Calculated properties

Crystal	Space group	System	Method	Remark	Computed band-gap energy [eV]	expt.
WSSe	Pnnm	-	LDA (VWN)	-	0.96	WSSe (P3m1): optical gap = 1.84 eV (film, 1 layer, photoluminescence band centre)
BiLi2RbCl6	R-3, No. 148	-	HSE06	-	4.78	-
monoclinic Cu<sub>2</sub>CdIn<sub>2</sub>Se<sub>5</sub>	Cm	(010) surface, slab thickness = 4.1 Å	HSE12	-	2.13	-
orthorhombic MgHf<sub>2</sub>O<sub>5</sub>	Cmcm	(010) surface, slab thickness = 10.3 Å	HSE06@PBE	-	5.13	-
orthorhombic ordered Cd<sub>0.2</sub>Zn<sub>0.8</sub>S	Imm2	(100) surface, slab thickness = 5.8 Å	PBEsol	-	2.25	Cd0.2Zn0.8S (alloy, F-43m): band gap = 3.25 eV (film, 190 nm, optical absorption)
tetragonal Nb<sub>8</sub>Au	I4/mmm	(100) surface, slab thickness = 4.8 Å	HSE06	-	0.00	-
monoclinic YScCu<sub>2</sub>O<sub>4</sub>	C2/m	-	r2SCAN	-	2.72	-
Li3NbO4	I4/mmm	-	HISS+SOC	-	3.43	-
orthorhombic Hf<sub>2</sub>N	Pnnm	(001) surface, slab thickness = 6.4 Å	HSE06	-	0.00	-
Y2IrIn	P4/mmm	(110) surface, 7.3 Å film	HSE06	-	0.00	-
tetragonal Ti<sub>4</sub>Ga<sub>5</sub>Sn	P4/m	(110) surface, slab thickness = 9.0 Å	HSEsol	-	0.00	-
ScAuZnIn	F-43m	(110) surface, 11.7 Å film	HSE06	-	0.00	-
orthorhombic Sr<sub>2</sub>CaAu	Pnma	(110) surface, slab thickness = 9.4 Å	N12-SX	-	0.00	-
Ru2IrCo	P-6m2	(11-20) surface, 4.0 Å film	HSE06	-	0.00	-
tetragonal La<sub>9</sub>Ga<sub>4</sub>	I4/m	(101) surface, slab thickness = 9.3 Å	HSE06	-	0.00	-
orthorhombic V<sub>5</sub>Ir	Cmmm	(100) surface, slab thickness = 6.4 Å	HSE06	-	0.00	-
trigonal AsTe<sub>2</sub>	P-3m1	(10-11) surface, slab thickness = 15.0 Å	HISS	-	0.00	-
trigonal SrRu<sub>2</sub>O<sub>6</sub>	P-31m	(11-20) surface, slab thickness = 7.9 Å	HSE06	-	0.00	bulk SrRu2O6 (P-31m): band gap = 0.4 eV (single crystal, 10 K, Ru L3 RIXS)
monoclinic ZrBrClI<sub>2</sub>	C2	-	TASK	-	3.10	-
orthorhombic Ba<sub>3</sub>SiCl<sub>2</sub>	Immm	(100) surface, slab thickness = 7.0 Å	HSE06	-	0.00	-
orthorhombic LaCN<sub>2</sub>F	Cmcm	(100) surface, slab thickness = 3.8 Å	HSE06	doubtful	4.39	-
SrAl	-	(10-10) film, about 12 Å thick, with Ga for the outermost Al	r2SCAN	-	0.00	-
GaAlSe3	Cmc21	sheet, 1 layer	HISS+SOC	-	3.21	-
tetragonal SrMg<sub>6</sub>AlIn	P4mm	-	AM05	-	0.00	-
monoclinic Mn<sub>2</sub>Fe	C2/m	(100) surface, slab thickness = 4.3 Å	r2SCAN	-	0.00	-
monoclinic ScSeS	P2<sub>1</sub>	-	OFR2	doubtful: the cell's symmetry or starting geometry may have kept it from a lower structure	0.00	-
monoclinic ordered In<sub>0.75</sub>Ga<sub>0.25</sub>Se<sub>0.75</sub>S<sub>0.25</sub>	Pm	two-dimensional crystal, 2-layer-thick film	rVV10	-	0.80	-
Fe5Co6Ga	Immm	(001) surface, 11.9 Å film	PBEsol	-	0.00	-
monoclinic LiCdI<sub>3</sub>	C2/m	-	r2SCAN-L	-	2.93	-
tetragonal Ag<sub>7</sub>Cu<sub>3</sub>	P4mm	(110) surface, slab thickness = 8.0 Å	r2SCAN	-	0.00	-
Rh8Pt	I4/mmm	(110) surface, 11.4 Å film	HSE06	-	0.00	-
orthorhombic ordered SnCdSTe<sub>0.75</sub>Se<sub>0.25</sub>	Fmm2	-	PBEsol	-	0.00	-